{"formula": "(100)-oriented orthorhombic PtNiGe2 surface", "sg": "Pmn21", "case": "3.6-Å-thick slab", "xc": "DFT-PBEsol", "remark": "doubtful", "work function [eV]": 4.9}
{"formula": "(110)-oriented beta-NiAl surface", "case": "10.2-Å-thick slab", "xc": "optB86b-vdW", "work function [eV]": 4.9, "measured": "work function = 4.81 eV (CsCl structure (B2), (110) face, photoemission low-energy cutoff)"}
{"formula": "(010)-oriented monoclinic Sc3InN4 surface", "sg": "C2/m", "case": "4.9-Å-thick slab", "xc": "optB88-vdW", "work function [eV]": 3.9}
{"formula": "B2 ScRh", "sg": "Pm-3m", "case": "(110) surface, 13.5 Å film", "xc": "DFT-HSE06", "remark": "doubtful", "work function [eV]": 4.1}
{"formula": "(001)-oriented orthorhombic YbSi surface", "sg": "Cmcm", "case": "7.7-Å-thick slab", "xc": "DFT-r2SCAN", "work function [eV]": 3.6}
{"formula": "VNbS4", "case": "sheet", "xc": "DFT-PBE", "work function [eV]": 5.5}
{"formula": "(110)-oriented triclinic PdBiSb surface", "sg": "P-1", "case": "9.4-Å-thick slab", "xc": "DFT-PBE", "work function [eV]": 3.8}
{"formula": "trigonal ZrSeTe", "sg": "P3m1", "case": "ultrathin sheet, 1 monolayer", "xc": "PBE+D3(BJ)", "remark": "doubtful", "work function [eV]": 4.9}
{"formula": "(100)-oriented orthorhombic TiPtSi2 surface", "sg": "Pmn21", "case": "5.3-Å-thick slab", "xc": "DFT-PBE", "work function [eV]": 4.4}
{"formula": "(001)-oriented monoclinic AgAl3 surface", "sg": "C2/m", "case": "4.8-Å-thick slab", "xc": "DFT-PBE", "work function [eV]": 4.0}
{"formula": "(100)-oriented tetragonal Ge5C surface", "sg": "I-4m2", "case": "7.5 Å film with H-terminated surfaces", "xc": "DFT-PBE", "work function [eV]": 3.8}
{"formula": "NbTiO4", "sg": "Cmmm", "case": "(010) surface, 10.2 Å film", "xc": "DFT-r2SCAN", "work function [eV]": 4.1}